First-principles data

Within HISS, SrLaPd<sub>6</sub>Au<sub>4</sub> intermetallic in Immm is found to have a volume of 20 Å³ per atom. Within SevenNet-0 (machine-learned potential), GeHg<sub>2</sub>P<sub>4</sub>Sn in I-4 is found to have a volume of 25 Å³ per atom. Ge<sub>3</sub>SiTiW in Amm2 was studied in optB86b-vdW, where its volume equals 15 Å³ per atom. Within r2SCAN, ZrTi3N2 in Imma (at 4 GPa) is found to have a volume of 13 Å³ per atom. Within PET-OMAD-S (machine-learned potential), GaBN2 in Cm is found to have a volume of 8 Å³ per atom. Experimentally, V (Im-3m) has a volume of 13.82 Å³/atom (diffraction). Within PBEsol, hcp V in P6<sub>3</sub>/mmc is found to have a volume of 13 Å³ per atom. TlGaF<sub>6</sub> (thallium gallium fluoride) in R-3 was studied in PBEsol, where its volume equals 14 Å³ per atom. Ca<sub>3</sub>GaO (calcium gallium oxide) in Pm-3m was studied in WC, where its volume equals 21 Å³ per atom. In the lab, ZnCO3 (R-3c) shows a volume of 9.39 Å³/atom (diffraction). smithsonite (ZnCO3) in R-3c was studied in MACE-MPA-0 (machine-learned potential), where its volume equals 10 Å³ per atom. In experiments on unstrained Cu2InSc (Fm-3m), the volume is 16.09 Å³/atom (diffraction). L21 Cu<sub>2</sub>InSc (+2% biaxial strain in the (001) plane) was studied in r²SCAN+D3(BJ)-ATM+SOC, where its volume equals 16 Å³ per atom. HfPd<sub>2</sub>P<sub>2</sub> (hafnium palladium phosphide) in P-3m1 was studied in HSE06, where its volume equals 16 Å³ per atom. Within PBEsol, MgPb<sub>3</sub>SnTe<sub>5</sub> (magnesium lead tin telluride) in R3m is found to have a volume of 31 Å³ per atom. GaAlInBP4 in Pm was studied in PET-OMAD-S (machine-learned potential), where its volume equals 19 Å³ per atom. Within r2SCAN, ordered Mg<sub>0.25</sub>Zn<sub>0.75</sub>O in R-3m (at 2 GPa) is found to have a volume of 10 Å³ per atom. Au<sub>2</sub>PdSn intermetallic in R3m was studied in r2SCAN, where its volume equals 20 Å³ per atom. Within r²SCAN+rVV10, CClGeO<sub>2</sub> in C2/m is found to have a volume of 17 Å³ per atom. CdHg4S4Se in R3m was studied in PET-MAD-S 1.6 (machine-learned potential), where its volume equals 27 Å³ per atom. Within HSE06, Cs<sub>2</sub>RbTlCl<sub>4</sub> (cesium rubidium thallium chloride) in I4/mmm (+1% uniaxial strain along [001]) is found to have a volume of 40 Å³ per atom. Within r2SCAN, ordered TiSb<sub>0.5</sub>P<sub>0.5</sub> in P6<sub>3</sub>/mmc is found to have a volume of 18 Å³ per atom. ZrRuAuZn in I-4m2 was studied in MACE-MPA-0 (machine-learned potential), where its volume equals 17 Å³ per atom. Within MS-B86bl, BaGaSi (barium gallium silicide) in P-6m2 is found to have a volume of 27 Å³ per atom. Within r2SCAN, Ba<sub>2</sub>CdMgSe<sub>6</sub>Zn<sub>2</sub> in C2/m (+0.8% biaxial strain in the (010) plane) is found to have a volume of 26 Å³ per atom. As measured, CdTe (F-43m) has a volume of 34.01 Å³/atom (diffraction). cinnabar-phase CdTe was studied in rSCAN, where its volume equals 31 Å³ per atom. Pd3CuAg2O6 in P2/m was studied in PBEsol, where its volume equals 13 Å³ per atom.